Computed values

| Formula | Symmetry | Case | Functional | Calculated bandgap energy [eV] | experiment |
|---|---|---|---|---|---|
| InOF | Fddd | - | HSE06 | 3.1 | - |
| trirutile magnesium bismuthate | - | - | r²SCANh | 1.0 | band gap = 1.8 eV (approximate, n-type conducting) |
| PbNaF3 | Cmcm | - | HSE06 | 5.2 | - |
| Pt4Hf3Sb4 | I-42m | start: r²SCAN | GW (G0W0 from r²SCAN) | 1.2 | - |
| SnCaN2 | I-42d | no spin | r²SCAN | 1.7 | SnCaN2 (R-3m): band gap = 2.3 eV (UV-vis diffuse reflectance) |
| SnV2O5 | Pmmn | - | r²SCAN+rVV10 | 1.6 | - |
| Rb3AuSe2 | R-3c | - | GGA-PBE | 1.9 | - |
| Ba2HgCdO4 | P4/mmm | - | HSE06 | 0.1 | - |
| LuPbO2F | Pnma | - | HSE06 | 3.8 | - |
| KH2AsO2 | Imm2 | - | HSE06 | 5.1 | - |
| lanthanum oxide fluoride | Pnma | - | HSE06 | 6.1 | - |
| Pb2HgCrO6 | Cmc21 | - | HSE06 | 2.6 | - |
| Ca3SiH2 | Pnma | - | r²SCAN | 0.7 | - |
| CoCuK3O4 | P-1 | - | r²SCAN | 1.1 | - |
| Cu2SiS3 | Cmc21 | - | r²SCANh | 2.3 | Cu2SiS3 (phase not stated): band gap = 2.56 eV |
| LiCaBi | F-43m | - | HSE06 | 1.9 | - |